Simulation summary

Compound & Space group & System & Theory & Result & experiment \\
\hline
Ga2LaYO6 & R32, no. 155 & - & DFT-r2SCAN & volume 11.4 Å³ per atom & - \\
K2MnV2O7 & P-421m, no. 113 & - & DFT-PBEsol & lattice constant a 8.536 Å; lattice constant c 5.516 Å & a = 8.609, c = 5.537 Å (single crystal, single-crystal X-ray diffraction) \\
Ge5Si & Cm & neutral Si vacancy, 30-atom cell & DFT (LDA) & net spin moment of the cell 0.000 μB; largest spin moment on one atom 0.000 μB & - \\
ZrTi3NbN5 & I4mm, no. 107 & S_{N} (next to 1 Nb and 5 Ti), S doping level: 20% & DFT-PBEsol & density of states within about 0.4 eV of the Fermi level 0.407 states/eV per atom & - \\
ThCo2Si2 & I4/mmm & - & DFT-PBEsol & net magnetic moment 0.19 μB per atom & - \\
chalcopyrite cadmium tin diarsenide & - & (110) face, thickness t = 8.6 Å & DFT-PBEsol & surface energy 0.55 J/m² & - \\
HgSnNP & P3m1, no. 156 & (11-20) face, thickness t = 5.9 Å & DFT-PBEsol & work function 4.70 eV & - \\
Pd4Au3Ag2In3 & Imm2, no. 44 & - & DFT-r2SCAN & lattice constant a 4.158 Å; lattice constant b 12.34 Å; lattice constant c 8.040 Å & - \\